Calculated properties

crystal & space group & case & theory & remark & result & measured \\
\hline
Cl6Cs2LiLu & No. 166 & +2.4% [11-20] uniaxial strain & LDA & - & computed smallest valence-to-conduction band gap at the same k-point 5.027 eV & - \\
CoMn3 & No. 123 & biaxially strained by +3% in the (001) plane & PBE & doubtful & unit cell dimension a 4.174 Å; c-axis lattice parameter 2.781 Å; crystal density 7.665 g/cc; average nearest-neighbor distance 2.508 Å; shortest Mn–neighbor distance in the first coordination shell 2.508 Å; first-shell Mn bond distance (max.) 2.508 Å & - \\
Ge2HfTi & No. 51 & -1.2% [001] uniaxial strain & TPSS & - & DOS within ~0.2 eV of EF 0.478 states/eV per atom & - \\
H4Na2Pt & No. 139 & - & PBEsol & - & conduction-band effective mass 0.52 m0 & - \\
tetragonal BTO & - & +2% [100] uniaxial strain & rigid-ion Morse (force field) & doubtful & average volume per atom 12.9 A^3/atom & unstrained BaTiO3 (P4mm): volume 12.85 Å³/atom (diffraction) \\
AlC4SiTi6 & No. 187 & biaxially strained by +3% in the (0001) plane & PBEsol & - & average volume per atom 12.6 A^3/atom & - \\
Mg14AlSb & P-6m2 & -3.6% biaxial strain in the (10-10) plane, other dimensions held & PBE & - & average in-plane normal stress (+ tensile, − compressive) -4.062 GPa & - \\
Sc2Nb2AuCu & Cm & - & PBEsol & - & unit cell dimension a 11.13 Å; b-axis length 3.008 Å; c-axis lattice parameter 6.531 Å; crystal density 8.371 g/cc; average nearest-neighbor distance 2.712 Å; conventional unit-cell parameter β 103.3 deg & - \\